Calculated properties

V2CSn MAX phase (P63/mmc), (11-20) surface, 6.2 Å film by PBEsol => density of states within about 0.2 eV of the Fermi level 0.930 states/eV per atom
Sc₃ZnO (P6₃/m), neutral N interstitial, 30-atom cell by PBEsol => density of states within about 0.4 eV of the Fermi level 0.745 states/eV per atom
Ti₂Fe₃Sb₂ (R3m) by r2SCAN => lattice constant a 4.189 Å, lattice constant c 20.37 Å
CoPtCu₂ (P4mm), Pd incorporated on the Pt sublattice, 1 in 8 by PBEsol => density of states within about 0.4 eV of the Fermi level 0.790 states/eV per atom, spin polarisation near the Fermi level -48.04 %, net spin moment of the cell 15.05 μB, largest spin moment on one atom 1.721 μB
IrIn₂ (Fm3̄m), (110) surface plane, 6.7 Å film by HSE06 (remark: doubtful: it includes the strain energy of another functional's geometry) => surface energy 1.1 J/m2
CoPd₃ (P4/mmm) by HSE06 => net magnetic moment 0.7 μB/atom; vs lab value: CoPd3 (alloy, Fm-3m): saturation moment per atom 0.85 μB (magnetic induction)
ZrSnPtSeS₅ (Cm) by rev-vdW-DF2 => volume 22 Å³/atom
IrIn₃ (P4₂/mnm), Ag incorporated on the In sublattice (8-fold site), 1 in 24 by vdW-DF-C09 => density of states within about 0.4 eV of the Fermi level 0.337 states/eV per atom
MgPtPdGe (F-43m), Al substituting for Ge, 1 in 8 by r2SCAN => density of states within about 0.4 eV of the Fermi level 0.401 states/eV per atom
Ag₂Al (C2/c), (100) surface plane, 3.5 Å film by EAM (force field) => surface energy 1.2 J/m2
MgGdAg (P6̄2m) by PBEsol+SOC (remark: not the ground state) => net magnetic moment 2.4 μB/atom
ordered Mg₀.₅Zn₀.₅Pt₃ (Fm3̄m) by r2SCAN (remark: doubtful) => shear modulus (Hill average) 81.90 GPa, Young's modulus (Hill average) 218.6 GPa, Poisson's ratio (Hill average) 0.335, longitudinal speed of sound in a polycrystal 4.343 km/s, transverse speed of sound in a polycrystal 2.164 km/s, elastic Debye temperature 293.4 K
TiSnPt₂S₈ (P3m1), neutral Sn self-interstitial, 36-atom cell by HSE06 (remark: doubtful) => largest spin moment on one atom 0.364 μB
MgCe2Cu2 (P4/mbm), (100) surface, 3.9 Å film by PBEsol => surface energy 1.3 J/m2
zinc orthosilicate (I4̄2d), Pt incorporated on the Si sublattice, 1 in 4 by LDA (remark: doubtful: it includes the strain energy of another functional's geometry) => substitution energy 10.6 eV
PdIn (P2₁3), (001) surface plane, 7.8 Å film by r2SCAN+D3(BJ)-ATM => surface energy 1.2 J/m2
CaC₆ (P6₃/mmc), neutral Ca self-interstitial, 42-atom cell, Ca-rich by LDA (remark: doubtful: it includes the strain energy of another functional's geometry) => formation energy 0.2 eV
Al2BP2As (I-4m2), (100) surface, 9.1 Å film by r2SCAN => electron affinity 5.0 eV
Au₂CuSn₃ (C2/m), (100) surface plane, 6.5 Å film by PBEsol => surface energy 0.9 J/m2
UPS (P4/nmm), (100) surface, 3.7 Å film by PBEsol => net magnetic moment 0.9 μB/atom
Y4O2I3Br (Cm) by MACE-MPA-0 (machine-learned potential) (remark: doubtful: it includes the strain energy of another functional's geometry) => formation energy -2.2 eV/atom
Au₄Si, film with its surfaces parallel to the (110) planes, about 8 Å thick, with Cd for the outermost Au by LDA => calculated band gap 0.0 eV
CsRbSb2S4 (C2), (100) surface, 19.7 Å film by HSEsol => ionization energy 5.0 eV
TiAuAlGa (Pmmm) by RPA@r2SCAN => energy of mixing from TiAuAl2 and TiAuGa2 in the P4/mmm structure 0.927 meV/atom